1. LuScCu2O2Se2 (space group P4mm): TASK (remark: doubtful) hole mass (harmonic mean over directions) 0.745 m_e
2. MoTaHf4Zr2Ge4 (space group I4mm, No. 107): N12 energy of formation -0.47 eV per atom
3. Zn3MgCa3 (space group Imm2, No. 44): DFT (PBEsol) density of states within about 0.2 eV of the Fermi level 0.719 states/eV per atom
4. Fe4Ni3 (space group I4/mmm, No. 139): r2SCAN meta-GGA net moment 1.91 μB per atom
5. GaTl2Cs3O6 (space group C2/m, No. 12): DFT (PBEsol) (remark: doubtful) hole mass (harmonic mean over directions) 1.498 m_e
6. Pd2BaSb2 (space group I4/mmm, No. 139): HSEsol density of states within about 0.2 eV of the Fermi level 0.361 states/eV per atom
7. Rh3Ni3Cu (space group Cm), on the lattice of Co3Ni3Cu: r2SCAN meta-GGA density of states within about 0.2 eV of the Fermi level 1.434 states/eV per atom
8. CaC4O4 (space group I41/amd, No. 141): r2SCAN meta-GGA energy of formation -1.28 eV per atom
9. InAu5 (space group P2/m, No. 10): WC energy of formation -0.08 eV per atom
10. Ca3AsBrCl2 (space group P4/mmm): BEEF-vdW (remark: without LO-TO splitting) top optical phonon 225 cm⁻¹
11. C7H8N4Te (space group P21), -2% biaxial strain in the (010) plane: rVV10 energy relative to the unstrained cell 0.300 meV/atom, mean in-plane stress, positive in tension -0.293 GPa
12. V4RhPt (space group F-43m), +3.6% biaxial strain in the (001) plane: r2SCAN meta-GGA (remark: doubtful) energy relative to the unstrained cell 27.12 meV/atom
13. SnW2S6 (space group P3m1, No. 156): r2SCAN+D3(BJ) volume 19.4 Å³ per atom
14. RuZr2Ge2 (space group P4/mbm, No. 127), -1% uniaxial strain parallel to [110]: HSEsol density of states within about 0.2 eV of the Fermi level 0.224 states/eV per atom, energy relative to the unstrained cell 1.647 meV/atom, uniaxial stress, positive in tension -3.096 GPa
15. SnPSe (space group Immm, No. 71): PET-OMat-S (machine-learned potential) energy of formation 0.02 eV per atom
16. Si2H4O2SSe (space group Pc, No. 7), under 2 GPa: HSE06+D3 longest distance from Si to its first shell of neighbours 1.471 Å, change in volume -11.38 %
17. Mn5MgTe6 (space group P3m1, No. 156): MVS calculated band gap 1.31 eV
18. Al5NbTi6 (space group P2/m, No. 10), under 16 GPa: DFT (PBEsol) volume 14.4 Å³ per atom
19. Mg2Cr4CAs (space group P-3m1, No. 164): r2SCAN meta-GGA (remark: doubtful) energy of formation 0.23 eV per atom
20. CuIrRuNb (space group Pmmm, No. 47), +2.4% (001) biaxial strain, out-of-plane dimension fixed: PET-OMAD-S (machine-learned potential) energy relative to the unstrained cell 25.38 meV/atom, mean in-plane stress, positive in tension 11.54 GPa
21. In3Fe2 (space group P-3m1, No. 164): r2SCAN meta-GGA calculated band gap 0.00 eV
22. Pd6SbTe2 (space group I4mm), -0.5% biaxial strain in the (001) plane: PBEsol+DMFT calculated band gap 0.00 eV
23. orthorhombic GeS (space group Pnma), +1.8% shear strain between [010] and [001]: r2SCAN+rVV10 onset of strong absorption (10 per μm) 2.147 eV, reflectance at 589 nm 39.24 %, refractive index at 589 nm 4.320, refractive index at 193 nm 1.581, extinction coefficient at 193 nm 2.788 [experiment: unstrained GeS (Pnma): refractive index 3.48 (at 589 nm)]
24. K2NiF4-type MoSr2O4: PBEsol+DMFT largest lasting moment of a d shell in the paramagnet 0.846 μB, largest instantaneous moment of a d shell 1.846 μB, mass enhancement of the quasiparticles 2.000
25. Ga2InTeSe2 (space group P3m1, No. 156): HSE06+D3 calculated smallest direct gap 0.988 eV
26. Au5Ti3 (space group P4/mmm, No. 123), shear strain of +2.25% between the [001] and [100] directions: mBEEF density of states within about 0.2 eV of the Fermi level 0.593 states/eV per atom, spin polarisation near the Fermi level 28.93 %, largest spin moment on one atom 0.807 μB
27. Mg3Cu4In (space group I4/mmm): HSE06 hybrid DFT energy of formation -0.13 eV per atom
28. CoRb3H6 (space group Fm-3m, No. 225), (111) biaxial strain, ε = +2.4%: MS2 mean electron mass 0.78 electron masses
29. A15 Fe (space group Pm-3n, No. 223): OFR2 net moment 2.52 μB per atom [experiment: Fe (Im-3m): saturation moment per atom 2.216 μB (near 0 K)]
30. C6H14N2 (space group P21/c, No. 14), (001) biaxial strain, ε = +0.75%: HSE06+D3 volume 7.7 Å³ per atom [experiment: unstrained C6H14N2 (P21/c): volume 8.56 Å³/atom (170 K, diffraction)]
31. CdSr2H6 (space group P-3m1, No. 164), at the lattice parameters of Sr2MgH6: DFT (PBEsol) elastic constant C13 35.00 GPa, elastic constant C33 111.7 GPa, elastic constant C44 46.15 GPa, Poisson's ratio (Hill average) 0.225, longitudinal speed of sound in a polycrystal 4.903 km/s, transverse speed of sound in a polycrystal 2.922 km/s
32. C18H10Cl2O2Se2 (space group P-1), at 4 GPa: HSE06+D3 calculated band gap 1.63 eV